Crystal & Symmetry & Case & experiment & Functional & Remark & Result \\
\hline
MoAs$_2$(20-1) slab & C2/m, no. 12 & As-terminated, with As and Mo beneath & - & r²SCAN & - & surface energy per unit area 0.66 J m⁻² \\
VSb$_2$O$_5$(010) slab & Pnma, no. 62 & O-terminated, with Sb beneath & - & r2SCAN+U & - & displacement of surface oxygen atoms away from the middle of the slab 0.01 angstrom \\
spinel MgSc$_2$Se$_4$ & - & Mg-on-Sc antisite defect (Mg$_\text{Sc}$), at the allowed chemical potentials that minimize its formation energy & - & r2SCAN with HSE06 band edges & further charges may be stable & defect formation energy ΔH$_D$,q (q = 0, E$_F$ = E$_V$) 1.11 eV; defect formation energy ΔH$_D$,q (q = -1, E$_F$ = E$_V$) 1.28 eV \\
hcp Hf & P6$_3$/mmc, no. 194 & neutral Hf vacancy (V$_\text{Hf}$), Hf-rich limit & Hf (α (hcp), P63/mmc): vacancy formation energy = 2.45 eV & r²SCAN & - & formation energy 2.57 eV \\
SrAl$_2$S$_4$ & Fddd, no. 70 & Mg incorporated on the Al sublattice (Mg$_\text{Al}$), Wyckoff position 32h (0.08, 0.3, 0.25) & - & r2SCAN with HSE06 band edges & further charges may be stable & ZPL energy for electron capture by the 0 charge state 3.73 eV; Franck-Condon shift d$_{FC}$ for capture of an electron by a center of charge 0 0.84 eV; average phonon energy for electron capture in charge state 0 34 meV; Huang–Rhys factor (lower bound) for electron capture in the 0 charge state 24.9; classical barrier for nonradiative electron capture in the 0 charge state 2.51 eV; luminescence band maximum for radiative capture of an electron by the defect with charge 0 2.90 eV \\
HgZnTe2 & P-4m2 & Li on Hg's site & - & HSE & - & charge-state transition level (0/-) referenced to the VBM 0.02 eV; charge-state transition level (0/-) under the CBM 0.95 eV \\
Ge$_{0.933}$Ru$_{0.067}$Te & R3m, no. 160 & random-alloy phase & - & HSE & - & calculated band gap 0.55 eV \\
2H-MoS$_2$ & - & Se–Cl complex (Se$_\text{S}$–Cl$_\text{S}$) & - & r²SCAN & - & E$_b$ ((Cl$_\text{S}$-Se$_\text{S}$)$^{•}$ formed from Cl$_\text{S}^{•}$ + Se$_\text{S}^{×}$, energy cost of separating the pair) 0.00 eV \\
Li$_4$UO$_5$ & I4/m, no. 87 & Ta incorporated on the U sublattice (Ta$_\text{U}$) & - & r2SCAN with HSE06 band edges & - & unpaired-spin count for q = +1 0.00; unpaired-spin count for q = 0 1; unpaired-spin count for q = -1 0.00 \\
cubic perovskite SrCoO$_3$(210) slab & - & terminated by O (out of SrO), with CoO (out of CoO$_2$) and SrO beneath & - & r²SCAN & - & work function Φ 5.97 eV \\
CuRhSnS$_4$(001) slab & Imma, no. 74 & Cu-terminated, with Rh$_2$S$_4$ beneath, from the bulk band edges & - & HSE & - & conduction band minimum below the vacuum level 4.46 eV \\
Ca$_2$Al$_2$Hf$_2$O$_9$ & Pbcn, no. 60 & Sc incorporated on the Hf sublattice (Sc$_\text{Hf}$) & - & r2SCAN with HSE06 band edges & - & charge-state transition level (0/-) referenced to the VBM 1.53 eV; charge-state transition level (0/-) under the CBM 5.31 eV \\
Pd & Fm-3m & dilute Ti solute & - & r²SCAN & it replaces Pd & impurity solution energy relative to its pure element -3.12 eV; solution energy E$_{sol}$ at solute saturation 0.09 eV; relaxation volume ΔV$_{rel}$ -1.3 Å³ per solute atom; impurity moment μ$_{imp}$ -0.2 μ_B \\
Bi$_3$NbO$_7$(010) slab & P-1, no. 2 & Bi-terminated, with Bi and O beneath, from the bulk band edges & - & HSE & - & conduction band minimum below the vacuum level 1.16 eV \\
D019 Ni$_3$In & - & Mn in dilute solid solution & - & r²SCAN & it replaces Ni & solution energy E$_{sol}$ at solute saturation 0.48 eV; relaxation volume ΔV$_{rel}$ 3.7 Å³ per solute atom; impurity moment μ$_{imp}$ 3.6 μ_B \\
Ca2Ir3PdGa4 & P-4m2 & (101) surface, ending in half a plane of Ca over PdGa and, on the other side, ending in half a plane of Ca over IrGa & - & r²SCAN & - & average surface energy of the two slab faces 1.33 J m⁻²; mean tensile surface stress τ (in-plane average) 1.0 N/m \\
NaY3SiS7 & P63 & (11-20) surface, ending in half a plane of Na2Si2S2 over 2 S, from the bulk band edges & - & HSE & - & conduction band minimum below the vacuum level 3.15 eV \\
Ca3(PO4)2 & R-3m & Gd on Ca's site, site 3a at 0 0 0 & - & r2SCAN with HSE06 band edges & further charges may be stable & number of unpaired non-4f electrons (q = +1) 0.00; number of unpaired non-4f electrons (q = 0) 1 \\
InTe & C2/m, no. 12 & - & InTe (I4/mcm): formation enthalpy = -17.2 kcal/mol (298 K) & r2SCAN+rVV10 & - & formation energy per atom -0.43 eV atom⁻¹ \\
HoNi2B2C & I4/mmm & (101) surface, ending in Ni over B and, on the other side, ending in Ho over Ni & - & r²SCAN & - & average surface energy of the two slab faces 2.44 J m⁻²; mean tensile surface stress τ (in-plane average) 0.9 N/m \\
Ag3PS4 & Pmn21 & Cl on S's site, site 4b at 0.22 0.66 0.57 & - & r2SCAN with HSE06 band edges & further charges may be stable & emission bandwidth at 300 K for hole capture by a center of charge -1 0.38 eV \\
Tb$_3$ONSe$_2$ & C2/m, no. 12 & N monovacancy (V$_\text{N}$) & - & r2SCAN with HSE06 band edges & further charges may be stable; 4f levels left out & charge-state transition level (3+/2+) referenced to the VBM 1.02 eV; charge-state transition level (3+/2+) under the CBM 1.92 eV; charge-state transition level (2+/+) referenced to the VBM 1.76 eV; charge-state transition level (2+/+) under the CBM 1.17 eV \\
SrCrF4 & I4/mcm & - & SrCrF4 (I-4c2): density = 4.11 g/cm³ (direct density measurement) & r2SCAN+U & - & energy above hull (E$_{hull}$) 0.0 meV per atom; density 4.07 g/cm3 \\
Tb3Tl5 & Cmcm & (111) surface, ending in Tl over Tl and Tb & - & r²SCAN & - & direction-averaged surface stress (tensile positive) 1.3 N/m \\
(Ga$_{0.25}$Al$_{0.75}$)$_2$O$_3$ & R-3c, no. 167 & random-alloy phase & Ga0.5Al1.5O3 (alloy, R-3c): band gap = 7.88 eV (film, XPS energy-loss onset) & HSE & - & calculated band gap 6.81 eV \\
hexagonal-diamond Ge & - & substitutional N (N$_\text{Ge}$) & - & r2SCAN with HSE06 band edges & - & charge-state transition level (0/-) referenced to the VBM 0.12 eV; charge-state transition level (0/-) under the CBM 0.27 eV \\
Ti$_5$Ge$_4$(001) slab & Pnma, no. 62 & terminated by 2 Ti, with 2 Ti and Ge beneath & - & r²SCAN & - & displacement of surface titanium atoms away from the middle of the slab -0.41 angstrom \\
NiNb$_2$O$_6$(100) slab & Pbcn, no. 60 & terminated by half a layer of Ni, with O beneath & - & r2SCAN+U & - & m$_{loc}$ of the uppermost Ni sites 1.57 μ_B \\
C$_6$H$_7$N$_3$O$_3$ & P2$_1$2$_1$2$_1$, no. 19 & - & volume = 9.69 Å³/atom (298 K, diffraction) & r2SCAN+rVV10 & - & mean atomic volume 8.9 Å^3/atom \\
Sr21In8Pb7 & Fm-3m & (110) surface, ending in Sr over 2 Pb, 2 Sr and 4 Sr & - & r²SCAN & - & displacement of surface strontium atoms away from the middle of the slab -0.74 angstrom \\
SrCu2GeS4 & P3221 & Sb on Ge's site, in the growth that favours it most & - & r2SCAN with HSE06 band edges & - & E$_{form}$ (E$_F$ at midgap) 1.55 eV \\
ordered Cd$_{0.5}$Zn$_{0.5}$Te & P3m1, no. 156 & F incorporated on the Te sublattice (F$_\text{Te}$), at (0, 0, 0.38) on Wyckoff site 1a, growth optimized to form this defect & - & r2SCAN+rVV10 with HSE06 band edges & - & defect formation energy ΔH$_D$,q (q = +1, E$_F$ = E$_V$) 0.86 eV; defect formation energy ΔH$_D$,q (q = 0, E$_F$ = E$_V$) 2.43 eV; defect formation energy ΔH$_D$,q (q = -1, E$_F$ = E$_V$) 3.05 eV \\